Calculated properties

Compound & Space group & Case & experiment & Functional & Remark & Result \\
\hline
TiPtRu₂ & #123 & - & - & DFT (PBEsol) & - & lowest optical phonon at the zone centre (negative if imaginary) 130.7 cm⁻¹; resistivity from phonons at 300 K (in the basal plane) 17.47 μΩ cm; resistivity from phonons at 300 K (along c) 19.31 μΩ cm; electron-phonon coupling constant λ 0.699; electrons' mean free path at 300 K 4.101 nm \\
CaBi₂O₄ & #12 & - & - & DFT (PBEsol) & - & static dielectric constant 27.0 \\
PtNi & #166 & (112̄0)-plane biaxial strain: +1% & - & HSE06 hybrid DFT & without LO-TO splitting & highest zone-center phonon 215 cm⁻¹ \\
MgY₂Cu & #123 & same cell size and shape as MgY₂Ag & - & HISS & - & computed band gap 0.00 eV \\
Li2InAsS4 & I-42m & - & - & DFT (PBEsol) & doubtful & static dielectric constant 21.4 \\
SrHgF₄ & #123 & - & - & DFT-LDA & - & formation energy -2.87 eV per atom \\
NbMoS₃Se & #156 & +1.5% [112̄0] uniaxial strain & - & r2SCAN+rVV10 & - & volume 19.6 Å³ per atom \\
MgZn3Te4 & P-43m & +1.5% biaxial strain in the (110) plane & unstrained MgZn3Te4 (alloy, F-43m): band gap 2.4 eV (UV-vis-NIR transmittance) & evGW0@r2SCAN & - & computed band gap 2.49 eV \\
RhCu₂Al₄ & #65 & - & - & HSE12s+SOC & - & density of states within about 0.2 eV of the Fermi level 0.210 states/eV per atom \\
Cd5Se4Te & C2/m & - & - & PET-OMAD-S (machine-learned potential) & - & shear modulus (Hill average) 28.36 GPa; Young's modulus (Hill average) 73.83 GPa; Poisson's ratio (Hill average) 0.302; longitudinal speed of sound in a polycrystal 3.735 km/s; transverse speed of sound in a polycrystal 1.990 km/s; elastic Debye temperature 231.7 K \\
Fr₃HBr₂ & #164 & - & - & r2SCAN meta-GGA & - & lattice constant a 5.049 Å; lattice constant c 12.57 Å; density 4.965 g/cm³; mean distance to the nearest neighbour 3.545 Å; mean distance from Br to its 6 nearest neighbours 3.698 Å \\
YAgS2 & P2/m & - & - & DFT (PBEsol) & - & lattice constant a 6.483 Å; lattice constant b 3.997 Å; lattice constant c 6.888 Å; density 4.856 g/cm³; mean distance to the nearest neighbour 2.545 Å; β of the conventional cell 91.13 ° \\
zircon-type hafnium silicate & - & (100)-plane biaxial strain: -1% & unstrained HfSiO4 (amorphous): band gap 6.0 eV & DFT (PBEsol) & - & computed band gap 5.44 eV \\
CdHg₃S₂Te₂ & #38 & - & - & r2SCANh & - & computed band gap 0.31 eV \\
MgWS₄ & #15 & - & - & rVV10 & - & lowest optical phonon at the zone centre (negative if imaginary) -43.58 cm⁻¹ \\
BaSrAgBi & #216 & (111)-plane biaxial strain: +1.5% & - & SCAN & - & computed smallest direct gap 0.556 eV \\
Zr₂AlC MAX phase & - & - & - & DFT (PBEsol) & - & volume 17.0 Å³ per atom \\
Hg₄BeS₄Te & #44 & - & - & r2SCAN meta-GGA & without LO-TO splitting & highest zone-center phonon 465 cm⁻¹ \\
Ca₂AuSb & #225 & - & - & MS2 & - & volume 26.0 Å³ per atom \\
ordered Zn₀.₇₅Cd₀.₂₅Te & #38 & - & - & bond-order (force field) & - & volume 31.0 Å³ per atom \\
K₂AuCuS₂ & #12 & same cell size and shape as K₂AuCuSe₂ & - & DSH & - & computed smallest direct gap 3.611 eV \\
CdZn7S7Se & P3m1 & - & - & DFT (PBEsol) & without LO-TO splitting & highest zone-center phonon 335 cm⁻¹ \\
wolframite-type indium tantalate & - & +1% [010] uniaxial strain & unstrained InTaO4 (P2/c): volume 11.98 Å³/atom (diffraction) & DFT (PBEsol) & - & volume 12.1 Å³ per atom \\
Co2PdPt5 & I4/mmm & +2.4% uniaxial strain along [001], other dimensions held & - & r2SCAN meta-GGA & - & mean distance to the nearest neighbour 2.733 Å; shortest distance from Pt to its first shell of neighbours 2.733 Å; longest distance from Pt to its first shell of neighbours 2.767 Å \\
Cd₂Si₂PSb₃ & #5 & - & - & mBEEF & - & formation energy -0.02 eV per atom \\
V₃W₅ & #123 & - & - & HSE06 hybrid DFT & - & lowest optical phonon at the zone centre (negative if imaginary) 51.46 cm⁻¹ \\
nitrogen (N) & #15 & pressurized to 2 GPa & - & r2SCAN+D3(BJ) & - & volume 15.7 Å³ per atom \\
Re₃Si & #223 & - & - & r2SCAN meta-GGA & - & lowest optical phonon at the zone centre (negative if imaginary) -65.02 cm⁻¹ \\
CuC₂P₃ & #63 & - & - & rVV10 & - & bulk modulus 41 GPa \\
HfPd₃Au₂ & #65 & - & - & HSE06 hybrid DFT & without LO-TO splitting & highest zone-center phonon 172 cm⁻¹ \\
Lu₂CuAl₃ & #8 & - & - & HSE12s & - & volume 19.6 Å³ per atom \\
rock-salt tantalum carbide & - & - & - & DFT (PBEsol) & - & density of states within about 0.2 eV of the Fermi level 0.309 states/eV per atom; mean Fermi velocity 9.614 10⁵ m/s \\